When Ca4TbO(BO3)3 (Cm) is calculated with r²SCAN, the ΔE_f is -3.2 eV atom⁻¹.
We ran r2SCAN+rVV10 on scandium rhodium aluminum germanide (Sc3RhAl3Ge2) (P-62m, #189) and found that its V/N is 17 Å³ per atom.
We ran r²SCAN on the (112) surface of intermetallic ThGa2 (I41/amd, #141) and found that its E_surf is 1.2 J/m2.
We ran r²SCAN on scandium zinc germanide (ScZn2Ge) (P4/mmm, #123) and found that its V/N is 16 Å³ per atom.
When the (113) surface of LaNiAl6 (P4/mmm) (no spin) is calculated with r²SCAN, the E_surf is 1.3 J/m2.
When the (103) surface of intermetallic Ti2CrRh (P4/mmm, #123) is calculated with r²SCAN, the E_surf is 2.5 J/m2.
When rubidium tin telluride (Rb2Sn2Te3) (C2/c, #15) is calculated with an optimally tuned hybrid (PBE-based, with a spin-orbit correction), the calculated smallest vertical gap minus fundamental gap at the optimally tuned hybrid level is 0.00 eV.
We ran r²SCAN on scandium hafnium oxide (Sc4Hf3O12) (P-1, #2) and found that its bulk elastic modulus is 197 GPa.
When LiFeO2 (lithium iron(III) oxide) (P41212, #92) is calculated with r2SCAN+U, the V/N is 12 Å³ per atom.
We ran r²SCAN on yttrium aluminum carbide (YAl3C3) (P63/mmc, #194) and found that its elastic shear modulus is 146 GPa and its elastic modulus is 340 GPa.
We ran r²SCAN on the (-112) surface of calcium ruthenium nitride (Ca4RuN4) (P-1, #2) and found that its vacuum work function is 2.7 eV.
When 3C-gallium phosphide is calculated with r²SCAN, the V/N is 20 Å³ per atom. As measured, it has a volume of 20.24 Å³/atom (diffraction).
We ran r²SCAN on MnSmSbO (P4/nmm, #129) and found that its bulk elastic modulus is 70 GPa.
We ran RPBE on the (10-10) surface of lanthanum silver tin selenide (La3AgSnSe7) (P63, #173) and found that its H adsorption energy (RPBE) is 0.49 eV.
We ran RPBE on the (010) surface of Fe2(CH4N2S)2(NO)4(S2O3) (P-1, #2) and found that its H adsorption energy (RPBE) is 0.50 eV.
When intermetallic FeCo5Ga6 (Immm, #71) is calculated with r²SCAN, the elastic shear modulus is 89 GPa and the elastic modulus is 226 GPa.
When BeMg15Te8S8 (C2, #5) is calculated with HSEsol, the V/N is 26 Å³ per atom.
When TiV (P21/m) is calculated with GGA-PBEsol, the crystal density is 5.57 g cm⁻³, the formation energy with respect to competing phases is 97 meV/atom and the DOS at E_F is 1.60 per eV per atom.
We ran r²SCAN on intermetallic TaZn2 (P63/mmc, #194) and found that its energy cost of the most favourable interchange of two atoms of different species is 2.27 eV.
When the (11-22) surface of intermetallic Zr3Nb2Ga3 (P63/mcm, #193) is calculated with r²SCAN, the E_surf is 2.1 J/m2.
When natrotantite (Ta4Na2O11) is calculated with an optimally tuned hybrid (PBE-based, with a spin-orbit correction), the calculated smallest vertical gap minus fundamental gap at the optimally tuned hybrid level is 0.21 eV.
We ran HSE on ordered Hg0.6Zn0.4Te0.2S0.8 (Imm2, #44) and found that its calculated min. direct gap is 0.33 eV and its calculated band-gap energy (incl. SOC) is 0.32 eV.
We ran r²SCAN on Gd3BiMo6O24 (P1) (remark: the magnetic order is undecided) and found that its maximum local magnetic moment is 6.89 μB, its magnetization is 0.52 T and its ferromagnetic stabilization energy relative to the lowest competing magnetic order is 0.0 meV per magnetic atom.
We ran r2SCAN+rVV10 on Pt3Ge4IrSe4 (P1, #1) and found that its net spin moment is 0.0 μ_B/atom.